Computed values

crystal	symmetry	case	measured	functional	remark	result
tantalum molybdenum nitride (TaMoN2)	P-3m1, #164	carbon substitutional on nitrogen (CN), 25% C-doped	-	SCAN	-	D(E) averaged from about 0.4 eV below to about 0.4 eV above EF 0.304 states/eV per atom
intermetallic CoNi	P4/mmm, #123	(110) slab, 6.9 Å thick layer	-	LDA	-	E_vac − EF 5.15 eV
Ga2Al2SiO8	C2/m, #12	neutral vacancy on the oxygen sublattice (VO) (next to 2 Al and 1 Si), 26-atom supercell, referenced to the pure elements	-	PBEsol	-	formation enthalpy 6.66 eV
sodium indium telluride (NaInTe2)	I4/mcm, #140	(101) slab, 8.1 Å thick layer	-	PBEsol+D3(BJ)	doubtful: it includes the strain energy of another functional's geometry	surface energy σ 0.72 J/m2
indium aluminum nitride (InAlN2)	I-42d, #122	tin substitutional on indium (SnIn), biaxially strained by +1.2% in the ordered crystal's own (001) plane, 1 out of 8	-	LDA	doubtful: it includes the strain energy of another functional's geometry	substitution energy 1.18 eV
rutile RuO2	-	phosphorus substitutional on oxygen (PO), substitution level 1/16	-	r2SCAN	-	D(E) averaged from about 0.4 eV below to about 0.4 eV above EF 0.608 states/eV per atom
α-LiSiNO	-	(100) slab, 13.1 Å thick layer	-	PBE	-	ionization energy 5.96 eV
NbWS2Se2	P3m1, #156	antimony substitutional on selenium (SbSe) (next to 3 Nb), substitution level 1/8	-	r²SCAN+D3(BJ)	-	D(E) averaged from about 0.4 eV below to about 0.4 eV above EF 0.306 states/eV per atom
magnesium zinc oxide (MgZn3O4)	Cm, #8	(010) slab, 4.9 Å thick layer	MgZn3O4 (alloy, P63mc): band gap = 3.83 eV (film, optical absorption)	HSE06@PBE	-	theoretical bandgap energy 3.63 eV
FeB-type TiSi	Pnma	(100) surface, 9.8 Å film	-	r2SCAN	-	surface energy σ 2.47 J/m2
rock salt TiN	-	(110) slab, 9.0 Å thick layer	-	MACE-MPA-0 (machine-learned potential)	-	surface energy σ 2.57 J/m2
cadmium zinc oxide (CdZnO2)	Cm, #8	(010) slab, 8.6 Å thick layer	-	PBE	-	ionization energy 5.71 eV